Simulation summary

HSE06@PBE predicts that Mg2SnSiN4 [Aem2] has a calculated Eg of 2.76 eV.
HSE06 hybrid DFT predicts that a two-dimensional crystal of B2PN (uniaxially strained by -1.6% along a shortest lattice vector) has a calculated Eg of 2.51 eV.
HSE06@PBE gives Ge2Si [C2/m] a calculated Eg of 0.98 eV.
DFT-LDA gives the tantalum niobium carbide TaNb2C3 [P-3m1] ((0001) plane strained biaxially by +1.6%) a calculated Eg of 0.00 eV.
PBE0 predicts that tetragonal YOCl has a calculated Eg of 7.14 eV.
r2SCAN meta-GGA gives the tungsten oxide WO2 [P42/mnm] (fixed RuO2 cell) a calculated Eg of 0.00 eV.
DFT (PBE) gives the thallium rubidium gold oxide TlRbAu2O4 [Amm2] a calculated Eg of 1.32 eV.
LAK gives ordered In0.5Ga0.5P0.5As0.5 [P-4m2] ((001) plane strained biaxially by +0.75%) a calculated Eg of 0.98 eV.
HSE06 hybrid DFT gives the yttrium aluminum nitride YAlN2 [R-3m] a calculated Eg of 1.75 eV.
PW91 gives the Co-Cu-Al compound CoCu3Al5 [P2/m] (2 GPa) a calculated Eg of 0.00 eV.
optB86b-vdW predicts that the Mn-Al compound Mn3Al [I4/mmm] ((001) plane strained biaxially by +2%) has a calculated Eg of 0.00 eV.
DFT (PBEsol) predicts that Cu3NbTe2S2 [Cmm2] has a calculated Eg of 0.96 eV.
GFN1-xTB (tight binding) predicts that B6As5N [P31m] has a calculated Eg of 2.06 eV.
B3PW91 gives Janus SnSSe [P3m1] a calculated Eg of 1.82 eV. Measurements on SnSSe (alloy, P-3m1) find a band gap of 1.59 eV (nanostructure, diffuse reflectance).
TPSS predicts that the Fe-Co compound Fe3Co5 [Pmm2] has a calculated Eg of 0.00 eV.
PBE0@PBE gives 3R-MoS2 [R3m] (0.5 GPa) a calculated Eg of 1.84 eV.
HSEsol predicts that RuO4 [C2/c] (-0.75% biaxial strain in the (100) plane) has a calculated Eg of 3.46 eV.
WC predicts that In2GaP2As [Imm2] ((001) plane strained biaxially by +1.5%) has a calculated Eg of 0.27 eV.
DFT-LDA gives CdI2-type NiO2 ((0001) plane strained biaxially by +1.5%) a calculated Eg of 0.59 eV.
DFT-LDA gives the niobium phosphide NbP [P63/mmc] a calculated Eg of 0.00 eV. In the lab, NbP (I41md) shows a band gap of 0 eV (a metal, no gap).
HSE06@PBE predicts that the barium calcium fluoride BaCa2F6 [P-3m1] has a calculated Eg of 8.83 eV.
PBE0@PBE predicts that ordered Ge1.5Si1.5N4 [C2] ((100) plane strained biaxially by +4.5%) has a calculated Eg of 4.74 eV.
AM05 predicts that the zirconium aluminum carbide Zr4Al3C6 [P63/mmc] (+3% strain along the [0001] axis, no transverse cell relaxation) has a calculated Eg of 0.00 eV.
HSEsol predicts that B1 NaF has a calculated Eg of 8.57 eV. When it is measured, the band gap is 11.6 eV (NaCl structure).
SCAN gives the barium lead zirconium oxide BaPbZr2O6 [Pmm2] (2.5 GPa) a calculated Eg of 3.76 eV.
LDA (VWN) predicts that CsCl-type SbIn has a calculated Eg of 0.00 eV. In the lab, SbIn (zincblende, F-43m) shows a band gap of 0.17 eV (300 K).
GLLB-SC gives GeS2 [I-42d] a calculated Eg of 4.19 eV. When GeS2 (amorphous) is measured, the optical gap is 3.07 eV (298 K, Tauc gap).
r2SCAN meta-GGA gives HgCdSeTe [P2221] (remark: doubtful: the gap is so narrow that the bands may be crossed or inverted) a calculated Eg of 0.12 eV.
PBEsol+D3 predicts that Cu2NF [P-4m2] ((001) plane strained biaxially by -2.4%) has a calculated Eg of 0.00 eV.
HSE06@PBE gives orthorhombic perovskite BaZrS3 a calculated Eg of 2.12 eV. Measurements on it find a band gap of 1.88 eV (powder, diffuse reflectance).
WC gives Na2NbSbO6 [R-3] (R-3-type order, 100% pairs of dissimilar atoms) a calculated Eg of 2.54 eV.
HSE06@PBE gives the indium gallium aluminum nitride In2Ga3AlN6 [P3m1] a calculated Eg of 1.49 eV.